DFT results

| Formula | Symmetry | Case | Functional | Calculated band gap [eV] | expt. |
|---|---|---|---|---|---|
| Al$_6$FeSi$_2$(10$\bar{1}$0) surface | P$\bar{6}$2m, hexagonal | film thickness 11.5 Å | HSE06 | 0.00 | - |
| CuTa(110) surface | P4/nmm, tetragonal | film thickness 7.9 Å | r2SCAN | 0.00 | - |
| IrAsTe | - | film, in (010) orientation,, roughly 12 angstroms thick | HSE06 | 1.08 | - |
| (110)-oriented BaAgAsTe3 surface | P2_1/m | thickness t = 11.6 Å | HSE06 | 1.51 | - |
| PtB(100) surface | I4/mmm, tetragonal | film thickness 5.7 Å | LDA | 0.00 | - |
| Cu2AlGaO4 | P2/m | - | PBEsol | 1.44 | CuAl0.5Ga0.5O2 (alloy, R-3m): band gap 2.84 eV (optical absorption) |
| Cd3O2S | Cc | (010) surface, 11.3 Å film | HSE06 | 1.70 | - |
| stannite CdCu$_2$SiTe$_4$(100) surface | - | film thickness 12.2 Å | LDA | 0.50 | - |
| PdScSi(001) surface | Pnma, orthorhombic | film thickness 14.9 Å | HSE06 | 0.00 | bulk PdScSi (Pnma): band gap 0 eV (a metal, no gap) |
| Ir$_3$Si(101) surface | I4/mcm, tetragonal | film thickness 4.4 Å | r2SCAN | 0.00 | - |
| GaZnSc$_2$(110) surface | Fm$\bar{3}$m, cubic | film thickness 7.0 Å | WC | 0.00 | - |
| BiCoLa$_3$(100) surface | I4/mcm, tetragonal | film thickness 11.2 Å | r2SCAN | 0.00 | - |